| Crystal | Symmetry | System | expt. | Method | Remark | Result |
|---|---|---|---|---|---|---|
| MgHgZn2S4 | P3m1 | - | - | PET-OMat-S (machine-learned potential) | - | ΔEf -0.77 eV/atom |
| monoclinic Y6InAlN8 (yttrium indium aluminum nitride) | C2/m, monoclinic | - | - | RPBE | - | computed width of the largest electronic gap close to EF 0.723 eV; computed HOMO-LUMO energy gap ΔEHL 0.723 eV |
| hexagonal MgCdSe2 (magnesium cadmium selenide) | P63mc, hexagonal | (10-10) surface plane, 11.2 Å film | - | RPBE | - | valence band maximum below the vacuum level 5.66 eV |
| orthorhombic GeSc2Se2Te2 | Imm2, orthorhombic | - | - | PBEsol | - | ΔEf -0.98 eV/atom |
| ZnAl2O4 spinel | Fd-3m | - | volume = 9.44 Å³/atom (diffraction) | PBEsol | - | mean atomic volume 9.5 Å^3/atom |
| orthorhombic TaNbSb2 (tantalum niobium antimonide) | Imm2, orthorhombic | (100) surface plane, 7.3 Å film | - | LDA | - | surface energy 2.03 J/m² |
| half-Heusler MgCuBi | - | - | - | PBE+D3 | - | mean density of states in a window of roughly ±0.4 eV centred on EF 0.192 states/eV per atom |
| tetragonal WMoO6 (tungsten molybdenum oxide) | P4/n, tetragonal | neutral molybdenum antisite on the tungsten site, 32-atom cell, from the pure elements | - | PBEsol | - | defect formation energy 0.77 eV |
| FeCoPdNi | Pmmm | - | - | MACE-MPA-0 (machine-learned potential) | - | bulk modulus B 181 GPa |
| monoclinic Bi3SbTe6 | Cm, monoclinic | atomically thin sheet, 3 layers | - | r²SCAN+D3(BJ) | - | computed Eg 0.69 eV |
| MoTaS4 | P-6m2 | Sb substituting for S (next to 3 Ta), 1 in 16 | - | PBE+D3(BJ) | - | mean density of states in a window of roughly ±0.4 eV centred on EF 0.308 states/eV per atom |
| trigonal TiSSe | P3m1, trigonal | - | - | PBE+D3(BJ) | - | mean density of states in a window of roughly ±0.2 eV centred on EF 0.249 states/eV per atom; ⟨vF⟩ 3.660 10⁵ m/s |
| monoclinic InGa5Te6 (indium gallium telluride) | Cm, monoclinic | atomically thin sheet, 1 layer | - | PET-OMat-S+D3(BJ) (machine-learned potential) | - | cleavage energy Ecl 0.30 J/m² |
| Ge6S3Se2Te | P3m1 | neutral Se vacancy (site 1 of 2), 36-atom cell, from the pure elements | - | SevenNet-0 (machine-learned potential) | doubtful: it relaxed to a cell whose proportions differ from the given one's by over 8% | defect formation energy 1.47 eV |
| HgSn3 | P63/mmc | (0001) surface, 8.2 Å film | - | r2SCAN | doubtful | mean density of states in a window of roughly ±0.2 eV centred on EF 0.519 states/eV per atom |
| BaSr4Al9 | R-3m | - | - | PBE | - | mass per unit volume 3.350 g cm⁻³; mean nearest-neighbour distance 2.995 Å; a-axis length 5.908 Å; lattice parameter c 35.95 Å; mean Sr–neighbor distance (14 nearest neighbors) 3.499 Å; mean Ba–neighbor distance (14 nearest neighbors) 3.841 Å |
| orthorhombic TiMo2Si6 (titanium molybdenum silicide) | C222, orthorhombic | (001) surface plane, 12.9 Å film | - | PBE | doubtful: it includes the strain energy of another functional's geometry | surface energy 2.12 J/m² |
| monoclinic Ga4TeSe3 | Cm, monoclinic | - | - | PBE0@PBE | - | computed direct gap Eg,dir 2.007 eV |
| cubic intermetallic Li2AuGa | F-43m, cubic | - | a = 6.188 Å (diffraction) | PBEsol | - | a-axis length 6.173 Å; mass per unit volume 7.922 g cm⁻³; mean nearest-neighbour distance 2.673 Å; shortest interatomic contact 2.673 Å |
| zinc-blende SiGe | F-43m, cubic | - | - | GFN1-xTB (tight binding) | - | mean atomic volume 23.1 Å^3/atom |
| BiSbSeTe2 | - | arsenic atom occupying a tellurium lattice site (next to 2 Bi and 1 Sb) in a sheet, 1 in 8 | - | PBE | doubtful | total magnetization of the cell 0.280 Bohr magnetons; largest atomic spin magnetic moment 0.027 Bohr magnetons |
| SnBiSbTe4 | R3m | sheet, 1 layer | - | PET-MAD-S 1.6 (machine-learned potential) | doubtful: it includes the strain energy of another functional's geometry | ΔEf -0.22 eV/atom |
| orthorhombic CuVSSe | Pmm2, orthorhombic | cadmium atom occupying a vanadium lattice site, 25% Cd | - | PBEsol | - | mean density of states in a window of roughly ±0.4 eV centred on EF 0.403 states/eV per atom; spin polarisation in the vicinity of the Fermi level 94.48 %; total magnetization of the cell 5 Bohr magnetons; largest atomic spin magnetic moment 1.889 Bohr magnetons |
| rhombohedral VTaC2 (vanadium tantalum carbide) | R-3m, rhombohedral | (10-10) surface plane, 5.3 Å film | - | PET-OMat-S (machine-learned potential) | - | surface energy 3.01 J/m² |
| rhombohedral CeTiS2 (cerium titanium sulfide) | R-3m, rhombohedral | (11-20) surface plane, 7.5 Å film | - | PBEsol | - | surface energy 1.11 J/m² |
| hexagonal Pt2Si3 (platinum silicide) | P63/mmc, hexagonal | (0001) surface plane, 18.0 Å film | - | PBE | doubtful: it includes the strain energy of another functional's geometry | surface energy 1.16 J/m² |
| orthorhombic TiGeO4 | Cmmm, orthorhombic | - | - | SevenNet-0 (machine-learned potential) | - | ΔEf -2.36 eV/atom |
| rhombohedral silver | R-3m, rhombohedral | (0001) surface plane, 14.0 Å film | Ag (Fm-3m): mean surface energy = 1.14 J/m² (crystal-vapour) | PBEsol | - | surface energy 0.99 J/m² |
| rhombohedral HfTa3C4 (hafnium tantalum carbide) | R-3m, rhombohedral | - | - | RPBE | - | mean density of states in a window of roughly ±0.4 eV centred on EF 0.290 states/eV per atom |
| cubic Hg3PbS4 (mercury lead sulfide) | Pm-3m, cubic | - | - | PBEsol | - | ΔEf -0.16 eV/atom |
| ZrTa2Ga9 | C2/m | (100) surface, 6.9 Å film | - | PBEsol | - | surface energy 1.52 J/m² |
| WMo2Si6 | C222 | Al substituting for Si (next to 2 Mo, 5 Si and 3 W), 16.7% Al | - | PBE | - | a-axis length 4.684 Å; unit cell dimension b 8.094 Å; lattice parameter c 6.567 Å; mean distance between the dopant and its 10 nearest neighbours 2.659 Å; ΔV_atom/V_atom 1.948 % |